NaMgSb (P4/nmm): calculated and measured properties

Volume: expt.: 27.57 Å³/atom (diffraction) | calculated: BEEF-vdW 27.95 Å³/atom; rev-vdW-DF2 27.31 Å³/atom; PBEsol+D3(BJ)-ATM 25.55 Å³/atom; SevenNet-l3i5 (machine-learned potential) 27.82 Å³/atom; LDA 25.83 Å³/atom; MACE-MPA-0 (machine-learned potential) 27.7 Å³/atom; mBEEF 26.96 Å³/atom; WC 27.14 Å³/atom; PET-MAD-S 1.6 (machine-learned potential) 27.2 Å³/atom; r2SCAN+rVV10 27.05 Å³/atom; HSE06 27.31 Å³/atom; PBE 27.88 Å³/atom; r2SCAN 27.4 Å³/atom; PBEsol 27.03 Å³/atom
Lattice constant c: expt.: 7.64 Å | calculated: PBE 7.703 Å; PBEsol 7.623 Å; r2SCAN 7.635 Å
Lattice constant a: expt.: 4.653 Å (diffraction) | calculated: PBE 4.657 Å; PBEsol 4.61 Å; r2SCAN 4.641 Å